Computed values

With HSE06@PBE, we obtain for monoclinic AsGa8P7 [Cm] a calculated minimum vertical band gap of 1.554 eV.
Calculations on tetragonal GeO2 with PBE (remark: doubtful) yield a calculated band-gap energy of 1.36 eV. As measured, it has a band gap of 4.68 eV (rutile, 10 K, optical absorption).
Calculations on La3BiO4Cl4 [I4mm] with r2SCAN yield a mean atomic volume of 19.4 Å^3/atom.
With PBEsol, we obtain for tetragonal sodium gallium selenide (NaGaSe2) [I-42d] an elastic stiffness coefficient c44 of 16.10 GPa.
Calculations on rhombohedral CHf5N4 [R-3m] (-1.6% (0001) biaxial strain) with PBEsol yield a DOS within ~0.2 eV of E_F of 0.263 states/eV per atom, an energy relative to the unstrained structure of 9.545 meV/atom and a half-trace of the in-plane stress tensor (compression negative) of -8.405 GPa.
Calculations on In3Ga4As7 [R3m] with LDA yield a heat of formation of -0.24 eV atom⁻¹.
With PBEsol, we obtain for monoclinic BIn4P3Sb2 [Cm] a heat of formation of 0.05 eV atom⁻¹.
With GW (G0W0@PBEsol), we obtain for cristobalite-type AsBO4 (+1.5% (110) biaxial strain) a calculated band-gap energy of 7.32 eV.
With GLLB-SC, we obtain for cubic BaCl2 (+0.5% uniaxial strain parallel to [001]) (remark: doubtful) a conduction-band effective mass of 0.90 m0.
Calculations on InGaSb2 [P3m1] with PBE (remark: doubtful) yield an elastic stiffness coefficient c44 of 18.63 GPa, a ν_H of 0.261, an empirical Vickers hardness estimate of 3.408 GPa, an isotropic aggregate V_P of 3.612 km s⁻¹, an isotropic aggregate V_S of 2.055 km s⁻¹ and a Debye temperature Θ_D from the average sound velocity of 211.5 K.
With MACE-MPA-0 (machine-learned potential), we obtain for Ga3Al2N3As2 [R3m] a lowest Γ-point phonon frequency excluding acoustic modes (imaginary reported as negative) of 40.92 cm^-1.
Calculations on hexagonal zirconium vanadium carbide (Zr2VC) [P6_3/mmc] with PBEsol yield a mean atomic volume of 15.9 Å^3/atom.
Calculations on mu-Fe6Ta7 with PBE yield a net magnetic moment μ of 0.55 μB per atom.
With PBEsol, we obtain for orthorhombic TiHf intermetallic [Pmm2] (+2% uniaxial strain parallel to [100]) a DOS within ~0.2 eV of E_F of 0.939 states/eV per atom, an energy relative to the unstrained structure of 4.712 meV/atom and a uniaxial stress σ (positive in tension) of 4.072 GPa.
Calculations on monoclinic AgH2LiO2 [Pm] (under 12 GPa pressure) with RPBE yield a mean atomic volume of 9.1 Å^3/atom.
Calculations on TaIrO4 [Cmmm] with PBEsol yield a DOS within ~0.2 eV of E_F of 0.252 states/eV per atom.
With SevenNet-0 (machine-learned potential), we obtain for a sheet of tungsten chromium oxide (WCrO6) (remark: without LO-TO splitting) a highest Γ-point phonon frequency of 1031 cm^-1.
With PBEsol+D3(BJ), we obtain for rhombohedral AsF6Li [R-3] (shear strain of +3.38% between the [11-20] and [1-100] directions) a calculated band-gap energy of 5.33 eV.
Calculations on tetragonal cesium neodymium oxide (CsNdO2) [I4_1/amd] with MACE-MPA-0 (machine-learned potential) (remark: without LO-TO splitting) yield a highest Γ-point phonon frequency of 435 cm^-1.
Calculations on Bi4SSeTe4 [C2/m] (at 4 GPa) with GFN1-xTB (tight binding) yield a mean atomic volume of 26.5 Å^3/atom.
Calculations on trigonal Mo2S2SeTe [P3m1] (+2% uniaxial strain parallel to [11-20]) with PBE+D3(BJ) yield a ⟨ε_⊥⟩ of -0.370 %.
Calculations on CoPd3Ge2Si2 [Pm] with r2SCAN yield a DOS within ~0.2 eV of E_F of 0.280 states/eV per atom.
Calculations on trigonal AuCu2 intermetallic [P-3m1] (-1% uniaxial strain parallel to [0001]) with LDA yield a mean atomic volume of 13.2 Å^3/atom.
With PBE+D3(BJ), we obtain for trigonal tin silicide (Sn3Si) [P3m1] (-3% biaxial strain in (0001), no Poisson relaxation) an energy relative to the unstrained structure of 20.95 meV/atom and a half-trace of the in-plane stress tensor (compression negative) of -3.751 GPa.
With PBE+SOC, we obtain for cubic perovskite GeI3Rb a ν_H of 0.267, an isotropic aggregate V_P of 2.723 km s⁻¹, an isotropic aggregate V_S of 1.535 km s⁻¹ and a Debye temperature Θ_D from the average sound velocity of 145.1 K.
With GW (G0W0@PBE), we obtain for monoclinic HfPtSSe3 [Pm] a calculated band-gap energy of 0.87 eV.
Calculations on tetragonal calcium lead fluoride (CaPbF4) [P4/mmm] with HSE06@PBE yield a calculated minimum vertical band gap of 6.180 eV.
Calculations on 3C-CSi [F-43m] (-2% (001) biaxial strain) with PBEsol (remark: without LO-TO splitting) yield a highest Γ-point phonon frequency of 815 cm^-1. In experiments on unstrained CSi (3C (zinc blende), F-43m), the highest zone-centre phonon is 797.5 cm⁻¹ (292 K, FTIR reflectance).
With PBEsol, we obtain for monoclinic indium gallium aluminum nitride (In2GaAl3N6) [Cm] (-0.8% uniaxial strain parallel to [010]) an energy relative to the unstrained structure of 0.624 meV/atom and a uniaxial stress σ (positive in tension) of -1.957 GPa.
Calculations on SiC3 [Imm2] (+2% uniaxial strain along [100]) with GLLB-SC yield a hole eff. mass (directional harmonic avg.) of 0.594 m0.
Calculations on tetragonal CdBeTiPb2 intermetallic [P4/nmm] with LDA (VWN) yield a largest single-site spin moment (m_max) of 0.000 μB.
Calculations on indium phosphide (InP) (+1.2% (110) biaxial strain) with PBE yield an energy relative to the unstrained structure of 2.486 meV/atom and a half-trace of the in-plane stress tensor (compression negative) of 1.435 GPa.